[vdW-DF2] orthorhombic elemental sulfur (space group Cmcm, #63), at 1.5 GPa: effective mass of electrons = 0.29 m₀
[r2SCAN meta-GGA] tetragonal potassium lithium tungstate (space group I-4, #82): effective mass of electrons = 0.92 m₀
[DFT-LDA] Rn (space group P63/mmc): effective mass of electrons = 0.25 m₀
[HSE06 hybrid DFT] MnZn3Te2Se2 (space group Cmm2) (remark: not the ground state): effective mass of electrons = 0.17 m₀
[GLLB-SC] In2CS (space group I-42d), +1.5% uniaxial strain along [110]: effective mass of electrons = 0.09 m₀
[r2SCAN meta-GGA] rhombohedral Al4As3Sb (space group R3m, #160), uniaxially strained by -1% along [0001]: effective mass of electrons = 0.32 m₀
[r2SCAN meta-GGA] Cu4Lu4Se7S (space group Imm2): effective mass of electrons = 0.27 m₀
[MS2] Ba3MgTa2O9 (space group P-3m1), at 9 GPa: effective mass of electrons = 0.67 m₀
[r2SCAN meta-GGA] orthorhombic Y3GaO6 (space group Cmc21, #36), +2% biaxial strain parallel to (001): effective mass of electrons = 0.47 m₀
[rev-vdW-DF2] hexagonal molybdenum(IV) selenide (space group P-6m2, #187): effective mass of electrons = 0.59 m₀; vs measured: MoSe2 (1H monolayer, P63/mmc): electron mass = 0.8 m_e (monolayer, temperature dependence of Shubnikov-de Haas oscillation amplitude)
[TASK] monoclinic Li2N2C2SO (space group Pm, #6) (remark: doubtful): effective mass of electrons = 1.07 m₀
[DFT (PBEsol)] tetragonal caesium lead bromide (space group P4/mbm, #127), uniaxially strained by -3% along [001] (remark: doubtful: the result may have an error that comes from the set-up or the analysis): effective mass of electrons = 0.23 m₀
[GLLB-SC] orthorhombic Si3GeC2 (space group Cmc21, #36), uniaxially strained by +0.5% along [100]: effective mass of electrons = 0.32 m₀
[HSE06+D3(BJ)] tetragonal carbon diselenide (space group P42/mnm, #136), at 1.5 GPa: effective mass of electrons = 0.68 m₀
[MVS] 2H-YCuO2 (space group P63/mmc, #194) (remark: doubtful): effective mass of electrons = 0.76 m₀
[DFT (PBEsol)] tetragonal NaAgCrO4 (space group I-4, #82): effective mass of electrons = 1.20 m₀